DFT results

Q: What does optB88-vdW give for the Ta-V-Ga compound TaVGa₂ (space group Pm, no. 6)?
A: The theoretical energy gap is 0.0 eV.

Q: What does HISS give for t-LaNbO₄ (+0.8% biaxial strain in the (001) plane)?
A: The theoretical energy gap is 6.7 eV.
Measurements on unstrained LaNbO4 (monoclinic fergusonite, C2/c) find a band gap of 4.35 eV (powder, UV-vis diffuse reflectance).

Q: What does HSE06+D3(BJ) give for Nb3SeTe8 (space group C2/m) (+2.25% shear strain between [100] and [010])?
A: The theoretical energy gap is 0.0 eV.

Task: estimate the HSE06 result for the aluminum nickel silicide Al₂NiSi (space group P6₃/mmc, no. 194).
Answer: theoretical energy gap 0.0 eV

Q: What does mBJ give for Bi₂S₂Se (space group R3̄m, no. 166)?
A: The theoretical energy gap is 1.5 eV.

Task: estimate the HISS+SOC result for Ruddlesden-Popper Rb₃Cd₂Cl₇.
Answer: theoretical energy gap 4.6 eV

Task: estimate the SOGGA11-X result for GaAl₂BAs₄ (space group Pmm2, no. 25) (on the lattice of GaAl2BP4).
Answer: theoretical energy gap 3.1 eV

Task: estimate the r²SCAN result for the Ag-Ru-Au compound AgRuAu₂ (space group I4̄m2, no. 119).
Answer: theoretical energy gap 0.0 eV

Task: estimate the vdW-DF result for the hafnium molybdenum oxide HfMo₂O₈ (space group P3̄m1, no. 164) (-3.6% biaxial strain in the (0001) plane).
Answer: theoretical energy gap 3.0 eV

Task: estimate the HSE06 result for Mg2Sc2Cu (space group I4/mmm) (-1% uniaxial strain along [100]).
Answer: theoretical energy gap 0.0 eV

Task: estimate the PBEsol+U result for the magnesium cadmium zinc oxide MgCdZn₅O₇ (space group R3m, no. 160).
Answer: theoretical energy gap 0.7 eV

Q: What does HSE06 give for chalcopyrite MgSiAs₂ (-3% biaxial strain in the (001) plane)?
A: The theoretical energy gap is 2.1 eV.
In the lab, unstrained MgSiAs2 (I-42d) shows a band gap of 1.83 eV.

Q: What does r²SCAN give for LaYCu4 (space group F-43m)?
A: The theoretical energy gap is 0.0 eV.

Q: What does HSEsol give for the silver tantalum oxide AgTaO₃ (space group R3̄c, no. 167)?
A: The theoretical energy gap is 3.2 eV.

Q: What does PBEsol+DMFT give for the Zr-Re-Rh compound Zr₂ReRh (space group P4/mmm, no. 123)?
A: The theoretical energy gap is 0.0 eV.

Q: What does r2SCAN+D3(BJ) give for the copper fluoride CuF₃ (space group C2/m, no. 12) (-0.8% biaxial strain in the (001) plane)?
A: The theoretical energy gap is 1.7 eV.